Compound & Symmetry & System & Theory & Volume [Å³/atom] & lab value \\
\hline
K2TeOF4 & Cmcm & - & PET-OMAD-S (machine-learned potential) & 18 & volume 17.95 Å³/atom (diffraction) \\
beta-NaS & - & -3% (11-20) biaxial strain & PBE+D3 & 21 & unstrained NaS (R-3m): volume 26.23 Å³/atom (diffraction) \\
Sr2GeSi2O8 & P4bm & - & SevenNet-l3i5 (machine-learned potential) & 14 & - \\
WMo3N4 & P-6m2 & - & PBEsol & 10 & - \\
purple gold (AuAl2) & - & - & PBE & 19 & volume 18.00 Å³/atom (diffraction) \\
MoNi2Al & Fm-3m & - & MACE-MPA-0 (machine-learned potential) & 13 & - \\
zinc-blende ZnSe & F-43m & - & PBEsol+U & 22 & volume 22.76 Å³/atom (diffraction) \\
ZrW2 & Fd-3m & +2.4% uniaxial strain along [111] & PW91 & 19 & unstrained ZrW2 (Fd-3m): volume 18.40 Å³/atom (diffraction) \\
CaCu2Ge2 & I4/mmm & - & PET-OMat-S (machine-learned potential) & 18 & - \\
Nb2SnC MAX phase & P63/mmc & - & r2SCAN & 16 & - \\
Ga2NAs & P3m1 & - & PBE & 18 & - \\
InGa2N3 & I-4m2 & -2% uniaxial strain along [001] & PBE & 13 & - \\
NbW3S7Se & P3m1 & - & GFN1-xTB (tight binding) & 17 & - \\
bcc Fe & - & - & EAM (force field) & 12 & volume 11.73 Å³/atom (diffraction) \\
Ga2ScInO6 & R3 & -2% (0001) biaxial strain & r2SCAN & 11 & - \\
A-type Y2O3 & P-3m1 & - & PET-OMat-S+D3(BJ) (machine-learned potential) & 13 & Y2O3 (Ia-3): volume 14.91 Å³/atom (diffraction) \\
Zn2PCl & P3m1 & - & PET-OMat-S (machine-learned potential) & 24 & - \\
MgZnO2 & P3m1 & under uniaxial strain of -0.75% in the [0001] direction & PET-OMat-S (machine-learned potential) & 12 & - \\
BiNbC2 & P63mc & - & r2SCAN+D3(BJ)-ATM & 19 & - \\
Ge2Sn & P3m1 & -1.5% (0001) biaxial strain & GFN1-xTB (tight binding) & 26 & - \\
SrAg4PSb & R3m & - & PBE & 22 & - \\
Cs2AgBiBr6 & P4/mmm & - & PBEsol & 36 & - \\
InAlPSb & P3m1 & - & MACE-MPA-0 (machine-learned potential) & 28 & - \\
MnNiF4 & Cmmm & +2% biaxial strain in the (001) plane & PBEsol & 12 & - \\